Calculated properties

## ordered PbS$_{0.4}$Se$_{0.2}$Te$_{0.4}$ (space group #107)
DFT (PBEsol) results
calculated minimum direct band gap: 0.627 eV

## half-Heusler ScNiSb
hybrid DFT (HSE06) results
calculated bandgap: 0.42 eV
experiment: band gap 0.38 eV (Arrhenius fit of resistivity)

## Cu2SbBr (space group R-3m)
PET-OMat-S (machine-learned potential) results
remark: without LO-TO splitting
highest optical phonon frequency at Γ: 165 cm^-1

## ordered CdSe$_{0.25}$Te$_{0.75}$ (space group #8)
DFT (r2SCAN) results
unit-cell edge length a: 16.89 Å
b lattice parameter: 4.566 Å
lattice parameter c: 7.888 Å
calculated density: 5.626 g cm⁻³
mean nearest-neighbor separation: 2.753 Å
∠(a, c) of the conventional cell: 117.8 deg

## B1 magnesium selenide
DFT (PBEsol) results
B$_0$: 65 GPa
experiment: bulk modulus 62.8 GPa (powder, energy-dispersive X-ray diffraction under pressure)

## Lu$_3$Mn$_3$Ga$_2$Si (space group #174)
PET-OMat-S (machine-learned potential) results
remark: without LO-TO splitting
highest optical phonon frequency at Γ: 297 cm^-1

## TlCrRhO4 (space group C2/c)
PBE+U results
net spin moment: 0.00 Bohr magnetons per atom

## Li$_3$Co$_2$VO$_6$ (space group #12), -3% strain applied along the [010] axis
DFT (PBEsol) results
unit-cell edge length a: 14.85 Å
b lattice parameter: 2.746 Å
lattice parameter c: 5.017 Å
calculated density: 4.916 g cm⁻³
mean nearest-neighbor separation: 1.956 Å
minimum first-shell distance around V: 1.964 Å

## cubic CsO4Cl (space group F-43m), +2.4% biaxial strain in the (111) plane
HSE06@PBE results
calculated minimum direct band gap: 7.135 eV

## Li$_{16}$Ta$_2$N$_8$O (space group #148)
DFT (PBEsol) results
calculated minimum direct band gap: 3.493 eV

## murashkoite (iron(III) phosphide), +2.25% shear deformation between [010] and [001]
DFT (PBE) results
net spin moment: 0.00 Bohr magnetons per atom

## InB$_3$Al$_2$N$_6$ (space group #156)
SevenNet-0 (machine-learned potential) results
Voigt–Reuss–Hill shear modulus: 77.45 GPa
VRH Young's modulus: 205.1 GPa
elastic constant C$_{11}$: 269.8 GPa
elastic constant C$_{12}$: 154.7 GPa
elastic constant C$_{13}$: 102.9 GPa
elastic constant C$_{33}$: 525.5 GPa

## Sb$_3$GaPAs$_3$ (space group #25)
DFT (PBEsol) results
ΔH$_f$: 0.01 eV/atom

## Na$_3$SbS$_3$ (trisodium thioantimonite) (space group #161)
PET-OMat-S+D3(BJ) (machine-learned potential) results
ΔH$_f$: -1.00 eV/atom

## Bi$_2$Te$_3$ (dibismuth tritelluride) (space group #166), ε$_{biax}$ = +1.5% in the (0001) plane
DFT (LDA) results
remark: doubtful: the gap is so narrow that the bands may be crossed or inverted
calculated minimum direct band gap: 0.071 eV
experiment: unstrained Bi2Te3 (R-3m): smallest direct gap 0.18 eV

## InGaN2 (space group Cm)
DFT (LDA) results
electron band mass: 0.09 m_e

## Cs$_4$CrPtF$_{12}$ (space group #166)
PET-OMat-S (machine-learned potential) results
elastic constant C$_{44}$: 5.40 GPa

## ordered PdNiGe$_{0.5}$Si$_{0.5}$ (space group #187)
DFT (PBEsol) results
N(E) within ~0.2 eV of E$_F$: 0.561 states/eV per atom

## ordered Ta$_{0.5}$Nb$_{0.5}$Bi (space group #44)
PET-MAD-S 1.6+D3(BJ) (machine-learned potential) results
Voigt–Reuss–Hill shear modulus: 67.99 GPa
VRH Young's modulus: 172.6 GPa
polycrystalline Poisson's ratio ν (Hill average): 0.269
longitudinal wave velocity of the polycrystalline aggregate: 4.108 km/s
aggregate shear-wave velocity V$_S$: 2.308 km/s
Debye temperature from elastic constants: 270.9 K

## La$_2$PbHfO$_6$ (space group #148), at a pressure of 8 GPa
DFT (PBE) results
hole effective mass (harmonic mean over directions): 0.876 m_e

## Sr2NiWO6 (space group P4/mbm)
SCAN results
remark: doubtful: the average over energy may be far from the value at the Fermi level itself, and can even change the other way
N(E) within ~0.4 eV of E$_F$: 0.084 states/eV per atom

## CsRbCa2Cl6 (space group P4/mmm)
HSE06@PBE results
calculated minimum direct band gap: 6.829 eV

## rock-salt RbI (space group Fm-3m), at 4.5 GPa
DFT (PBEsol) results
hole effective mass (harmonic mean over directions): 0.742 m_e

## ScGa$_3$O$_6$ (space group #8), ε$_{biax}$ = +1% in the (001) plane
DFT (PBEsol) results
remark: doubtful
hole effective mass (harmonic mean over directions): 1.041 m_e